First-principles data

| formula | symmetry | system | experiment | theory | result |
|---|---|---|---|---|---|
| Zn4B6O12Se | I-43m | - | band gap 4.42 eV (optical) | G0W0@r²SCAN | one-shot GW band gap 7.27 eV |
| Sr2Ge2Bi | P4/mbm | - | - | r²SCAN | shear modulus 28 GPa; Young's modulus E 69 GPa |
| Rb2Mg2S3 | C2/m | neutral Mg vacancy, Mg-rich | - | r²SCAN | defect formation enthalpy ΔHf 5.1 eV |
| MoCa3O6 | P2_1/c | - | - | HSE06 | calculated band gap Eg 3.8 eV |
| alpha-mercury(10-14) surface | R-3m | - | Hg (solid, R-3m): work function 4.49 eV | r²SCAN+rVV10 | work function Φ 4.5 eV |
| SrZn | Pnma | (101) surface | - | RPBE | ΔE_ads of undissociated N2 at the RPBE level -0.11 eV |
| MAX-phase GaTi2C | - | - | - | r²SCAN | density 5.41 g cm⁻³; energy above the convex hull of competing phases -18 meV atom⁻¹; atomization energy per atom 5.80 eV per atom; density of states at the Fermi level 0.31 per eV per atom |
| Sr4Cu2O7 | C2/m | - | - | r²SCAN+U | formation enthalpy -2.2 eV per atom |